Calculated properties

- 2H-WSe2, +0.5% biaxial strain in the (0001) plane: PBE+D3(BJ) lowest optical phonon at the zone centre (negative if imaginary) 25.91 cm⁻¹, mean electronic relative permittivity 13.10, long-wavelength refractive index (mean over directions) 3.620 [measured: unstrained WSe2 (P63/mmc): refractive index = 4.5]
- alpha-NaOH in No. 63: PBE+D3(BJ)-ATM (remark: doubtful) hole mass (harmonic mean over directions) 1.407 m_e
- Al2 Ga1 In1 S6 in No. 187: HSE06 calculated band gap 1.25 eV
- TiO2-II in No. 60: PBEsol energy of formation -3.15 eV per atom [measured: TiO2 (phase not stated): formation enthalpy = -944.7 kJ/mol (298 K)]
- Ga1 Ge1 In1 Se4 in No. 119: PBE density 5.678 g/cm³, mean distance to the nearest neighbour 2.646 Å, lattice constant a 5.618 Å, lattice constant c 10.62 Å, mean distance from the In site to its 6 nearest neighbours 2.767 Å
- FeCoSn2 in P2/m: r²SCAN (remark: doubtful: it includes the strain energy of another functional's geometry) energy of formation 0.08 eV per atom
- B4 Mn1 Nb1 in No. 47: LDA calculated band gap 0.00 eV
- Ge1 Pd1 Si1 Zr1 in No. 6, on the lattice of ZrNiGeSi: PBEsol mean distance to the nearest neighbour 2.515 Å, mean distance from the Pd site to its 6 nearest neighbours 2.505 Å
- Ga2SeS in P-6m2: PBE+D3(BJ) calculated smallest direct gap 1.041 eV
- Cu1 O1 in No. 131: PBEsol volume 10.7 Å³ per atom [measured: Cu1 O1 (C2/c): volume = 10.13 Å³/atom (diffraction)]
- SnCdZn2O4 in Pm: MACE-MPA-0 (machine-learned potential) (remark: without LO-TO splitting) top optical phonon 495 cm⁻¹
- Al4 Ba1 in No. 139, at 4 GPa: r²SCAN volume 22.1 Å³ per atom
- austenitic Ni2MnGa: PBE volume 12.2 Å³ per atom
- Co8 Pd1 Ru1 in No. 10, -2% biaxial strain in the (010) plane: r²SCAN density of states within about 0.2 eV of the Fermi level 0.819 states/eV per atom, spin polarisation near the Fermi level -55.06 %, largest spin moment on one atom 2.007 μB
- Mo4Se5Te3 in Pm, -1.5% biaxial strain in the (001) plane, other dimensions held: PBE+D3(BJ) mean distance to the nearest neighbour 2.565 Å, shortest distance from Mo to its first shell of neighbours 2.517 Å, longest distance from Mo to its first shell of neighbours 2.702 Å
- Bi1 Cu1 O1 Te1 in No. 129, +1% biaxial strain in the (001) plane, other dimensions held: MS2 energy relative to the unstrained cell 1.789 meV/atom, mean in-plane stress, positive in tension 2.008 GPa